First-principles data

formula & space group & case & method & remark & result & lab value \\
\hline
Pt2Pd5 & C2/m & -1% biaxial strain in the (001) plane & DFT (PBEsol) & - & average DOS within approximately ±0.2 eV of the Fermi level 1.902 states/eV per atom; total energy per atom referenced to zero strain 2.204 meV atom⁻¹; average in-plane normal stress (+ tensile, − compressive) -2.451 GPa & - \\
MnSn2 & I4/mcm & +2.4% biaxial strain in the (110) plane, other dimensions held & mBEEF & - & calculated Eg 0.00 eV & - \\
Be₄ZnTe₅ & I4̄m2, #119 & - & mBJ & - & average electron effective mass 0.41 m_0 & - \\
WV₂O₆ & C2, #5 & ↑↓↑↓ spin stacking of (110) planes & HSE06 hybrid DFT & - & calculated lowest direct bandgap 1.400 eV; maximum spin magnetic moment on a single atom 1.310 μB & WV2O6 (P42/mnm): ordered moment = 0.9 μB (for V, neutron powder diffraction) \\
SnZrVTe₆ & Cm, #8 & - & r2SCAN+rVV10 & - & V/N 29.8 Å³/atom & - \\
Co₄Pt₅Zn & P4/mmm, #123 & - & r2SCAN meta-GGA & - & formation energy from the elements -0.24 eV atom⁻¹ & - \\
RhCu3Al6 & P3m1 & - & PET-OMat-S (machine-learned potential) & - & formation energy from the elements -0.40 eV atom⁻¹ & - \\
In2Ga2PSb3 & P3m1 & - & DFT (PBEsol) & - & calculated Eg 0.00 eV & - \\
SnTaMoS₆ & P3m1, #156 & - & DFT-LDA & doubtful: it includes the strain energy of another functional's geometry & formation energy from the elements -0.77 eV atom⁻¹ & - \\
Bi₂Se₃ & P31c, #159 & +2% (101̄0) biaxial strain & TASK & - & calculated lowest direct bandgap 1.741 eV & unstrained Bi2Se3 (quintuple-layer structure, R-3m): band gap = 0.3 eV (ARPES) \\
CaInBr₆ & Fm3̄m, #225 & - & DFT (PBEsol) & - & average DOS within approximately ±0.2 eV of the Fermi level 1.019 states/eV per atom; VRH shear modulus G 6.16 GPa; Hill Young's modulus EH 16.93 GPa; C11 56.85 GPa; C12 5.53 GPa; C44 0.92 GPa & - \\
CaCo2Sn7 & I4/mmm & - & DFT (PBEsol) & - & V/N 21.5 Å³/atom & - \\
RuCo₃Ni₂ & Amm2, #38 & - & DFT (PBEsol) & - & magnetization M 0.91 μB/atom & - \\
C₄H₅BrIN₃ & P1̄, #2 & - & rev-vdW-DF2 & - & formation energy from the elements -0.14 eV atom⁻¹ & - \\
Pt3S2Te2Se2 & - & sheet, +1% biaxial strain in its plane & optB86b-vdW & - & ionization energy 5.36 eV & - \\
Ni₃Ag₇ & C2/m, #12 & - & EAM (force field) & - & V/N 15.6 Å³/atom & - \\
K₂ZrTaO₆ & Fm3̄m, #225 & +0.75% (001) biaxial strain & HSE06 hybrid DFT & - & average DOS within approximately ±0.2 eV of the Fermi level 0.449 states/eV per atom; total energy per atom referenced to zero strain 1.952 meV atom⁻¹; average in-plane normal stress (+ tensile, − compressive) 2.974 GPa & - \\
BaTi2O5 & Pnma & -0.75% biaxial strain in the (100) plane & DFT (PBEsol) & - & total energy per atom referenced to zero strain 1.068 meV atom⁻¹; average in-plane normal stress (+ tensile, − compressive) -1.534 GPa & - \\
LaPdAs & I41md & - & DFT (PBEsol) & - & K0 105 GPa & - \\
CaNbVO₆ & Cm, #8 & - & DFT (PBEsol) & doubtful & directionally averaged hole effective mass (harmonic mean) 3.728 m_0 & - \\
ordered In₀.₇₅Ga₀.₂₅Te & P3m1, #156 & - & PET-OMat-S+D3(BJ) (machine-learned potential) & - & C44 10.55 GPa; Poisson's ratio (Voigt–Reuss–Hill average) 0.273 & - \\
TiZr5N5 & C2/m & - & DFT (PBEsol) & - & average DOS within approximately ±0.4 eV of the Fermi level 0.413 states/eV per atom & - \\
NiCu₂Al₄ & Cmmm, #65 & - & MS2 & - & average DOS within approximately ±0.2 eV of the Fermi level 0.191 states/eV per atom & - \\
Cu₄HgSn & C2/m, #12 & - & PET-MAD-S 1.6 (machine-learned potential) & - & formation energy from the elements 0.13 eV atom⁻¹ & - \\
YTaN₂O & C2/m, #12 & - & r2SCAN meta-GGA & - & average electron effective mass 0.48 m_0 & - \\
vacancy-ordered double perovskite Rb2SeBr6 & Fm-3m & at 4 GPa & DFT-LDA & - & calculated lowest direct bandgap 1.813 eV & - \\
MgCdSeTe & R3m & -1% biaxial strain in the (10-10) plane & r2SCAN meta-GGA & - & V/N 30.4 Å³/atom & - \\
Y2CoPt3Si4 & P-4m2 & - & DFT (PBEsol) & - & magnetization M 0.07 μB/atom & - \\
CaIrFeGe₂ & I4̄m2, #119 & - & DFT-LDA & - & calculated Eg 0.00 eV & - \\
rock-salt CdO & - & - & optB88-vdW & - & Debye characteristic temperature from elastic data 381.8 K & Debye temperature = 255 K (NaCl type, 298 K, diffraction, X-ray Debye-Waller factors) \\
Sr₃MgFe₂O₉ & P3̄m1, #164 & -4.5% (0001) biaxial strain & HSE06 hybrid DFT & - & calculated Eg 1.37 eV & - \\
SrAu₂GeS₂Se₂ & C2, #5 & - & HSE06 hybrid DFT & - & a 10.61 Å; b-axis length 7.676 Å; c-axis length 6.488 Å; mass per unit volume 6.027 g/cc; average distance from each atom to its closest neighbor 2.405 Å & - \\